Computed values

1. cubic HfGe in F-43m: RPBE mean atomic volume 29.1 Å³/atom
2. orthorhombic In8SeS4Te3 in Cmm2, -1.5% uniaxial strain along [001]: GGA-PBEsol mean atomic volume 26.8 Å³/atom
3. trigonal HgZnO2 in P3m1, at 10 GPa: revPBE mean atomic volume 13.7 Å³/atom
4. KNbO3 in Amm2, started as Pm: GGA-PBEsol mean atomic volume 12.8 Å³/atom; vs lab value: volume = 12.94 Å³/atom (diffraction)